First-principles data

When orthorhombic C6H10N2O4 in Ibam, No. 72 (at p = 3 GPa) is calculated with rVV10, the volume is 7.3 Å³/atom. Experimentally, C6H10N2O4 (Ibam) at ambient pressure has a volume of 8.17 Å³/atom (293 K, diffraction).